Simulation summary

r²SCAN+rVV10 shifted to the HSE06 gap predicts that CrO₂F₂ (P2₁/c, #14) has a principal index of refraction at λ = 589 nm with vibration direction 30° from c of 1.92, a refractive index at 589 nm in a direction 26° from the a axis of 2.06 and a refractive index for 589 nm light polarised parallel to the b-axis of 2.23.

r²SCAN+rVV10 shifted to the HSE06 gap predicts that C₆H₄Br₂O₂S (Cc, #9) has a refractive index for 589 nm light polarised parallel to the b-axis of 1.82, a n(589 nm) nearly ⊥ bc of 1.91 and a principal index of refraction at λ = 589 nm with vibration direction 6° from c of 1.96.

r²SCAN shifted to the HSE06 gap gives Ag₃(NO₃)₂(SCN) (P1̄, #2) a refractive index at 589 nm in a direction 4° from the a axis of 1.84, a 589 nm refractive index along an indicatrix axis inclined at 34° to b of 1.94 and a principal index of refraction at λ = 589 nm with vibration direction 49° from c of 2.22.

r²SCAN shifted to the HSE06 gap gives La₂CuInS₅ (Cmc2₁, #36) a RI at 589 nm (along a) of 3.13, a refractive index for 589 nm light polarised parallel to the b-axis of 3.48 and a refractive index along the c axis at 589 nm of 3.08.

r²SCAN shifted to the HSE06 gap gives Pb₄Sn₂Sb₂O₁₃ (Imm2, #44) a RI at 589 nm (along a) of 2.29, a refractive index for 589 nm light polarised parallel to the b-axis of 2.28 and a refractive index along the c axis at 589 nm of 2.28.

r²SCAN+rVV10 shifted to the HSE06 gap predicts that Ta₃SeIBr₆ (P3m1, #156) has an ordinary refractive index at 589 nm of 2.29 and a refractive index along the c axis at 589 nm of 2.83.

r²SCAN+rVV10 shifted to the HSE06 gap gives Mg4SnSe6 (Cc) a principal index of refraction at λ = 589 nm with vibration direction 30° from c of 2.44, a refractive index at 589 nm in a direction 12° from the a axis of 2.48 and a refractive index for 589 nm light polarised parallel to the b-axis of 2.63.

r²SCAN shifted to the HSE06 gap gives Li₂PdF₅ (Cmcm, #63) a RI at 589 nm (along a) of 2.48, a refractive index for 589 nm light polarised parallel to the b-axis of 1.62 and a refractive index along the c axis at 589 nm of 1.66.

r²SCAN shifted to the HSE06 gap+SOC gives matlockite-type BiOBr an ordinary refractive index at 589 nm of 2.79 and a refractive index along the c axis at 589 nm of 2.49. In the lab, BiOBr (layered BiOBr, P4/nmm) shows a refractive index of 2.2 (nanostructure, at 1550 nm, in the basal plane, spectral ellipsometry).

r²SCAN+rVV10 shifted to the HSE06 gap gives Rb₃VS₄ (Pnma, #62) a RI at 589 nm (along a) of 2.29, a refractive index for 589 nm light polarised parallel to the b-axis of 2.33 and a refractive index along the c axis at 589 nm of 2.29.

r²SCAN+U shifted to the HSE06 gap predicts that FePaTcO₆ (P3̄1c, #163) has an ordinary refractive index at 589 nm of 2.88 and a refractive index along the c axis at 589 nm of 2.68.

r²SCAN shifted to the HSE06 gap predicts that BaScIrO₆ (P312, #149) has an ordinary refractive index at 589 nm of 2.47 and a refractive index along the c axis at 589 nm of 2.43.